LiFeP(100) [P4/nmm] (7.3-Å-thick slab) was studied in r²SCAN+rVV10 (remark: doubtful: it includes the strain energy of another functional's geometry), where its specific surface energy equals 1.94 J m-2.

Within SCAN, the (110) surface of zinc-blende GaP [F-43m] (5.8 Å film) is found to have an ionisation energy of 5.65 eV. Experimentally, it has an ionisation energy of 6.01 eV ((110) face).

A sheet of In2GaSe4 [P3m1] (2 layers) was studied in PBE+D3(BJ), where its average distance from each atom to its closest neighbor equals 2.584 Å, its vertical height h between the lowest and highest atoms equals 23.59 Å and its average interlayer distance d equals 13.28 Å.

BaPb3Ti4O12 [I4mm] was studied in GGA-PBE, where its PbTiO3–BaTiO3 mixing energy (P4mm endmembers as reference) equals -0.022 meV atom⁻¹.

osmium diselenide [Pnnm] was studied in SevenNet-l3i5 (machine-learned potential), where its mean atomic volume equals 18.8 Å³ per atom. When OsSe2 (Pa-3) is measured, the volume is 17.52 Å³/atom (diffraction).

Within DFT-LDA, the (100) surface of AgCuAl [C2/m] (13.1 Å film) is found to have a density of states within about 0.2 eV of the Fermi energy of 0.316 states/eV per atom.

Within MACE-MPA-0 (machine-learned potential), ordered W0.25Mo0.75(0001) [R-3m] (5.5-Å-thick slab) is found to have a specific surface energy of 3.36 J m-2.

The (010) surface of WTa2 [Fmmm] (9.2 Å film) was studied in GGA-PBEsol, where its specific surface energy equals 2.85 J m-2.

Within DFT-LDA, the (110) surface of B2 RuAl [Pm-3m] (8.4 Å film) is found to have an electron work function of 4.98 eV.

ScIn2Al3N6 [P31m] was studied in GGA-PBEsol, where its formation energy equals -0.96 eV/atom.

Neutral Vac_W (site 4 of 4) in ordered WGe0.75Si1.25 [Pm] (24-atom cell, chemical potentials of the pure elements) was studied in GGA-PBEsol, where its formation energy E_f equals 2.32 eV.

GeIn2Te4 [R3m] was studied in rev-vdW-DF2, where its mean atomic volume equals 30.0 Å³ per atom.

WSiC2 [Pmn21] was studied in GGA-PBEsol, where its density of states within about 0.2 eV of the Fermi energy equals 0.469 states/eV per atom.

Within GGA-PBE, the (311) surface of Ni [Fm-3m] (9.4 Å film) is found to have an electron work function of 4.69 eV. In experiments on Ni (Fm-3m), the work function is 5.2 eV.

Within SevenNet-l3i5 (machine-learned potential), HfSiC2 [R3m] (remark: doubtful: the cell is unstable against strain in DFT) is found to have a B0 of 166 GPa.

Within DFT-LDA, the (11-20) surface of Ge3Si [R3m] (4.0 Å film, hydrogen-capped) is found to have a calculated band gap Eg of 1.95 eV.

Within GGA-PBEsol, TaNbCoAl [F-43m] is found to have a lattice parameter a of 6.209 Å.

A (110) film of FePt (about 8 Å thick) was studied in vdW-DF-cx, where its net spin moment equals 1.70 μB per atom.

B1 indium nitride(001) (4.7-Å-thick slab) was studied in DFT-LDA (remark: doubtful: it includes the strain energy of another functional's geometry), where its specific surface energy equals 1.12 J m-2.

A 2D sheet of Bi2Sb2Se3Te3 [Cm] (3-layer-thick film) was studied in vdW-DF-C09 (remark: doubtful), where its ionisation energy equals 5.56 eV.

Within r2SCAN meta-GGA, Ta2TeSe2S [P3m1] (remark: doubtful: it includes the strain energy of another functional's geometry) is found to have a Ta2Se3S–Ta2Te3S mixing energy (P3m1 endmembers as reference) of 9.151 meV atom⁻¹.

magnesium ferrite [Fd-3m] was studied in PBE+U (remark: not the ground state), where its net spin moment equals 1.43 μB per atom. Experimentally, it has a saturation moment per atom of 0.157 μB (spinel, 0 K).

Within r2SCAN meta-GGA, TiTaRu2(110) [P4/mmm] (4.3-Å-thick slab) (remark: doubtful) is found to have a density of states within about 0.2 eV of the Fermi energy of 0.764 states/eV per atom.

tungsten was studied in SCAN, where its density of states within about 0.2 eV of the Fermi energy equals 0.400 states/eV per atom and its average vF equals 9.124 10⁵ m/s.

Neutral In_Ga in In2GaAsSb2 [Pmn21] (24-atom cell, chemical potentials of the pure elements) was studied in PET-OMat-S (machine-learned potential), where its formation energy E_f equals 0.14 eV.

SnGe2SeTe2(11-20) [P3m1] (8.4-Å-thick slab) was studied in GGA-PBEsol, where its average distance from each atom to its closest neighbor equals 2.718 Å, its extent of the slab's atomic coordinates along the surface normal equals 6.633 Å and its shortest interatomic distance d_min equals 2.580 Å.

Within HSE06 hybrid DFT, a sheet of SnBiSbTe4 is found to have a calculated widest DOS gap near the Fermi level EF of 0.930 eV and a calculated highest occupied to lowest unoccupied eigenvalue gap of 0.930 eV.

Within GGA-PBEsol, titanium orthosilicate(100) [Cmmm] (9.4-Å-thick slab) is found to have a conduction band minimum below the vacuum level of 6.81 eV.

Pb5S3SeTe(11-20) [R3m] (4.3-Å-thick slab) was studied in HSEsol, where its ionisation energy equals 5.15 eV.

alpha-titanium(0001) (13.9-Å-thick slab) was studied in RPBE, where its density of states within about 0.2 eV of the Fermi energy equals 1.523 states/eV per atom.

Within r²SCAN+D3(BJ), CuAu-ordered GaP0.5As0.5 [P-4m2] is found to have a calculated widest DOS gap near the Fermi level EF of 1.540 eV and a calculated highest occupied to lowest unoccupied eigenvalue gap of 1.540 eV. Measurements on GaP0.5As0.5 (alloy, F-43m) find a band gap of 2.0 eV (300 K).

InAlPSb [P3m1] was studied in PET-OMAD-S (machine-learned potential), where its Hill shear modulus equals 20.48 GPa, its Hill-averaged Young's modulus equals 54.73 GPa, its elastic stiffness constant C11 equals 78.40 GPa, its elastic stiffness constant C12 equals 44.31 GPa, its elastic stiffness constant C13 equals 36.12 GPa and its elastic stiffness constant C33 equals 115.2 GPa.